When CsI (Pm-3m) is measured, the band gap is 6.2 eV. CsCl-type CsI was studied in HSE06@PBE, where its computed band gap E_g equals 4.57 eV.

As measured, KInSe2 (C2/c) has an optical gap of 2.71 eV (at an unstated temperature, from a Tauc plot of absorption, on a film). KInSe2 (space group I-42d) was studied in PBE0+D3(BJ), where its computed band gap E_g equals 2.88 eV.

TeI2 (space group P4_2/mnm) (at 1 GPa) was studied in PBE+D3+SOC, where its computed band gap E_g equals 0.00 eV.

Cd2InAlO5 (space group P6_3/mmc) was studied in r2SCAN+D4, where its computed band gap E_g equals 0.77 eV.

Experiment gives unstrained GeS (Pnma) a band gap of 1.59 eV (single crystal, room-temperature absorption). orthorhombic GeS (-2% uniaxial strain along [010]) was studied in HSE06@PBE, where its computed band gap E_g equals 1.63 eV.

Within DFT-PBE, Mn2MgF6 (space group P-3m1) (remark: not the ground state) is found to have a computed band gap E_g of 2.31 eV.

Within HSE06@PBE, SrMg2F6 (space group P-3m1) is found to have a computed band gap E_g of 8.21 eV.

BiSb3SeTe5 (space group R3m) (-2% biaxial strain in the (0001) plane) was studied in PBE+D3(BJ) (remark: doubtful: the gap is so narrow that the bands may be crossed or inverted), where its computed band gap E_g equals 0.06 eV.

Within r2SCAN+rVV10, Cd2Zn3S3Se2 (space group R3m) (-1.6% biaxial strain in the (0001) plane) is found to have a computed band gap E_g of 1.62 eV.

Measurements on BaTiO3 (P4mm) find a band gap of 3.3 eV (perovskite, approximate). tetragonal perovskite BaTiO3 was studied in vdW-DF-cx, where its computed band gap E_g equals 1.91 eV.

In the lab, KTa0.5Nb0.5O3 (alloy) shows a band gap of 3.6 eV. Within DFT-HSE06, K2TaNbO6 (space group R3m) is found to have a computed band gap E_g of 3.62 eV.

Within vdW-DF-cx, In3Al3N4P2 (space group P3m1) (at 9 GPa) is found to have a computed band gap E_g of 0.00 eV.

When AlP (F-43m) is measured, the band gap is 2.5 eV (4 K, excitonic edge of the indirect gap). B3 AlP was studied in mBJ, where its computed band gap E_g equals 2.45 eV.

Within HSE03, SnSiO4 (space group P2) (+1% biaxial strain in the (001) plane) is found to have a computed band gap E_g of 4.26 eV.

Within optB88-vdW, In8Te2Se3S3 (space group P3m1) (-0.8% uniaxial strain along [1-100]) (remark: doubtful: the gap is so narrow that the bands may be crossed or inverted) is found to have a computed band gap E_g of 0.03 eV.

SnCO4 (space group I-4) was studied in HSE06@PBE, where its computed band gap E_g equals 4.34 eV.

Experiment gives unstrained GaS (P63/mmc) a band gap of 2.5 eV. Within PBE0@PBE, beta-GaS (on the lattice of GaSe) is found to have a computed band gap E_g of 2.30 eV.

Within DFT-PBE, HfTiBr8 (space group P2) is found to have a computed band gap E_g of 1.69 eV.

Within GW (G₀W₀@PBE), HfZrO4 (space group P-4m2) (+2.4% biaxial strain in the (100) plane) is found to have a computed band gap E_g of 5.83 eV.

Within DFT-PBEsol, HgZnSe2 (space group P3m1) (P3m1 order with 12% unlike pairs) is found to have a computed band gap E_g of 0.00 eV.

Experiment gives GaSb (F-43m) a band gap of 0.81 eV (zincblende, 4 K). zinc-blende GaSb (space group F-43m) was studied in WC+SOC, where its computed band gap E_g equals 0.00 eV.

Cd2HgTe3 (space group I-4m2) (-2.4% biaxial strain in the (001) plane, other dimensions held) was studied in HSE06@PBE (remark: doubtful: the k-mesh, or the interpolation on it, may be too coarse), where its computed band gap E_g equals 1.06 eV.

Experiment gives BN (F-43m) a band gap of 6.4 eV (zincblende, 300 K). Within GW (G₀W₀@PBE), cubic BN is found to have a computed band gap E_g of 6.05 eV.

Hg3SeTe2 (space group I-4m2) (on the lattice of Cd3SeTe2) was studied in B3LYP, where its computed band gap E_g equals 0.26 eV.

Measurements on unstrained AlN (wurtzite, P63mc) find a band gap of 6.2 eV (298 K). Within WC, AlN (-1.2% uniaxial strain along [0001]) is found to have a computed band gap E_g of 4.09 eV.

Within DFT-r2SCAN, Sr2SnPbO6 (space group I4/m) is found to have a computed band gap E_g of 1.34 eV.

A sheet of Sn3GeS8 (+2% uniaxial strain along a shortest lattice vector) was studied in DFT-HSE06 (remark: doubtful: the step to a band edge, which was taken from another method's bands, may not hold here), where its computed band gap E_g equals 2.01 eV.

Within HSE06@PBE, KAlF4 (space group Cmmm) is found to have a computed band gap E_g of 8.97 eV.

InAl2GaAs3Sb (space group Cm) (Cm order with 46% unlike pairs) was studied in DFT-HSE06, where its computed band gap E_g equals 1.03 eV.

In the lab, LiBr (Fm-3m) shows a band gap of 7.6 eV (rock salt, mostly low-temperature values). rock-salt LiBr (space group Fm-3m) was studied in PBE0@PBE, where its computed band gap E_g equals 7.07 eV.

Experiment gives CdMg3Te4 (alloy, F-43m) a band gap of 2.8 eV (film). Within HSE06@PBE, CdMg3Te4 (space group Amm2) is found to have a computed band gap E_g of 2.56 eV.

Within r2SCANh, SnGeSeS3 (space group P1) is found to have a computed band gap E_g of 2.81 eV.